{"compound": "AlOs₂Sm₂", "space_group": "Immm", "method": "the Hubbard-I limit (on PBEsol, with multiplets scaled to measurement)", "unoccupied 4f level position (EF = 0) [eV]": 1.39, "mean lanthanide oxidation state in the Hubbard-I limit": 3}
{"compound": "NaRh₂Sm₂", "space_group": "Immm", "method": "the Hubbard-I limit (on PBEsol, with multiplets scaled to measurement)", "unoccupied 4f level position (EF = 0) [eV]": 1.22, "mean lanthanide oxidation state in the Hubbard-I limit": 3}
{"compound": "fcc samarium", "method": "the Hubbard-I limit (on PBEsol, with multiplets scaled to measurement)", "unoccupied 4f level position (EF = 0) [eV]": 0.67, "mean lanthanide oxidation state in the Hubbard-I limit": 3}